Calculated properties

1. Ti₃VFe₅Al [R3̄m, No. 166]: DFT (r2SCAN) cell volume per atom 12.2 Å³/atom
2. Li₇Mn₄N₈ [P3m1, No. 156]: DFT (r2SCAN) cell volume per atom 8.4 Å³/atom
3. Gd₂Cu₁₀P₇ [P3̄m1, No. 164]: DFT (r2SCAN) cell volume per atom 15.4 Å³/atom
4. SrCuO₂ [Cmcm, No. 63]: r2SCAN+rVV10 cell volume per atom 14.1 Å³/atom
5. MnFe₄Si₃ [Cmcm, No. 63]: DFT (r2SCAN) cell volume per atom 11.7 Å³/atom
6. Na₂CrS₂ [Cmc2₁, No. 36]: DFT-PBE cell volume per atom 21.6 Å³/atom
7. cubic perovskite CsHgF₃ [Pm3̄m, No. 221]: hybrid DFT (HSE06) cell volume per atom 19.6 Å³/atom [experiment: volume = 19.09 Å³/atom (diffraction)]
8. Mo₂FeB [Cmcm, No. 63]: DFT (r2SCAN) cell volume per atom 12.4 Å³/atom
9. Cu₂CoO₃ [Pmmn, No. 59]: PBE+U cell volume per atom 10.7 Å³/atom [experiment: volume = 9.98 Å³/atom (diffraction)]
10. BaRhSF [P4/nmm, No. 129]: DFT-PBE cell volume per atom 19.7 Å³/atom
11. nickel monosilicide [I4/mcm, No. 140], spin-restricted: DFT (r2SCAN) cell volume per atom 16.0 Å³/atom [experiment: NiSi (Pnma): volume = 12.09 Å³/atom (diffraction)]
12. FeNbVO₆ [P4₂nm, No. 102]: r2SCAN+U cell volume per atom 10.7 Å³/atom
13. Ba₂PrNbO₆ [P2₁/c, No. 14]: r2SCANh cell volume per atom 16.0 Å³/atom [experiment: volume = 15.77 Å³/atom (diffraction)]
14. CsICl₄ [I4/mcm, No. 140]: DFT-PBE cell volume per atom 41.2 Å³/atom
15. AgFeO2 [I-4m2]: r2SCAN+U cell volume per atom 16.0 Å³/atom [experiment: AgFeO2 (R-3m): volume = 12.39 Å³/atom (diffraction)]
16. NaNbS2 [P-6m2]: r2SCAN+rVV10 cell volume per atom 17.7 Å³/atom [experiment: NaNbS2 (P63/mmc): volume = 17.81 Å³/atom (diffraction)]